LDA predicts that Pt$_{2}$Ni$_{5}$(101) surface [I4/mmm, #139] (slab thickness = 7.9 Å) has a work function of 5.0 eV. PBEsol predicts that MnCoGe [Pnma, #62] has a lattice constant a of 5.699 Å, a lattice constant b of 3.722 Å, a lattice constant c of 6.986 Å, a density of 8.361 g/cm³, a mean distance to the nearest neighbour of 2.374 Å and a shortest distance between two atoms of 2.299 Å. As measured, MnCoGe (Pnma) has a = 5.966, b = 3.822, c = 7.059 Å (295 K, X-ray powder diffraction, on the paper's own axes). HSE06 gives the neutral F vacancy (V$_{\mathrm{F}}$) (next to 1 Ni) in a sheet of NiBi$_{2}$F$_{8}$ (cell size N$_{atoms}$ = 33) (remark: doubtful) an ionization potential of 5.7 eV. MS0 predicts that Sr$_{3}$Pt$_{4}$Zn$_{4}$ [I-43m, #217] has a density of states within about 0.4 eV of the Fermi level of 0.362 states/eV per atom. r²SCAN gives Ni$_{2}$AuIn$_{4}$(10-11) surface [R-3m, #166] (slab thickness = 7.2 Å) a work function of 4.1 eV. r²SCAN gives a neutral Mo vacancy in Mo2Si [I4/mcm] (24-atom cell) a mean outward shift of the defect site's first shell of neighbours of -0.018 Å and a largest shift of a host atom of 0.175 Å. PBEsol+D3 predicts that K$_{2}$SCl$_{6}$(110) surface [C2/m, #12] (slab thickness = 11.1 Å) has an electron affinity of 4.3 eV. PBEsol gives SrNiO3 [Pm-3m] a spin polarisation near the Fermi level of -35.31 %. r²SCAN gives VNbO$_{4}$ [P2/c, #13] a volume of 11 Å³/atom. HSE06 gives Mg incorporated on the Ti sublattice (Mg$_{\mathrm{Ti}}$) (next to 4 Ir, 4 Rh and 4 Ti) in Ti$_{3}$IrRh$_{2}$ [P4/mmm, #123] (1/12 substitution) a density of states within about 0.4 eV of the Fermi level of 0.604 states/eV per atom. r2SCAN-L gives Ga$_{5}$N$_{2}$P$_{3}$ [Cm, #8] a calculated gap between filled and empty levels of 0.000 eV. PBEsol gives Sc$_{3}$RuPd$_{2}$ [P4/mmm, #123] a density of states within about 0.2 eV of the Fermi level of 0.518 states/eV per atom. EAM (force field) predicts that MoCo$_{3}$Al$_{2}$ [P4/mmm, #123] (remark: doubtful: it relaxed to a cell whose proportions differ from the given one's by over 8%; without LO-TO splitting) has a highest zone-center phonon of 294 cm-1. HSE06 gives Nb incorporated on the Os sublattice (Nb$_{\mathrm{Os}}$) in double perovskite Ca$_{2}$FeOsO$_{6}$ [P2$_{1}$/c, #14] (1/4 substitution) (remark: doubtful) a calculated widest gap near the Fermi level of 2.249 eV, a calculated gap between filled and empty levels of 2.249 eV, a net spin moment of the cell of 11 μB and a largest spin moment on one atom of 4.179 μB. In experiments on undoped Ca2FeOsO6 (P21/c), the band gap is 1.2 eV. HISS gives LaYPt$_{2}$(010) surface [Amm2, #38] (slab thickness = 3.8 Å) (remark: doubtful: it includes the strain energy of another functional's geometry) a surface energy of 1.1 J/m2. PBEsol gives the neutral Ru vacancy (V$_{\mathrm{Ru}}$) in TbRuGa$_{3}$ [Pm-3m, #221] (supercell size: 30 atoms, reference: pure elements) a formation energy of 2.3 eV. PET-OMat-S (machine-learned potential) gives Mn incorporated on the Ni sublattice (Mn$_{\mathrm{Ni}}$) in Fe$_{2}$Ir$_{9}$Ni [P4/mmm, #123] (1/4 substitution) a substitution energy of -1.0 eV. r2SCAN+rVV10 predicts that Br incorporated on the I sublattice (Br$_{\mathrm{I}}$) (site 3 of 3) in GaI$_{2}$ [Cm, #8] (1/16 substitution) has a lattice constant a of 8.251 Å, a lattice constant b of 10.26 Å, a lattice constant c of 6.966 Å, a mean distance from the doped site to its nearest neighbour of 2.368 Å and a change in volume per atom of -1.547 %. r²SCAN predicts that Heusler ScCu$_{2}$Ga(110) surface [Fm-3m, #225] (slab thickness = 8.6 Å) has a density of states within about 0.2 eV of the Fermi level of 0.499 states/eV per atom. r²SCAN gives a neutral O vacancy (site 2 of 2) in SrYCr2O8 [I-4m2] (36-atom cell) a density of states within about 0.4 eV of the Fermi level of 0.348 states/eV per atom, a spin polarisation near the Fermi level of 96.91 %, a net spin moment of the cell of 5 μB and a largest spin moment on one atom of 2.020 μB. PBEsol gives YAu$_{3}$(001) surface [Pmmn, #59] (slab thickness = 10.2 Å) a work function of 3.9 eV. PET-OMAD-S (machine-learned potential) gives a neutral Ti interstitial (Ti$_{\mathrm{i}}$) in TiNbAlN [P-6m2, #187] (supercell size: 32 atoms, reference: pure elements) a formation energy of 3.4 eV. r²SCAN gives MgBeSi$_{2}$As$_{3}$P [P1, #1] a mean distance from P to its 4 nearest neighbours of 2.313 Å. PBEsol predicts that the (110) surface of TbHg [Pm-3m] (5.2 Å film) (remark: doubtful) has a density of states within about 0.2 eV of the Fermi level of 4.470 states/eV per atom.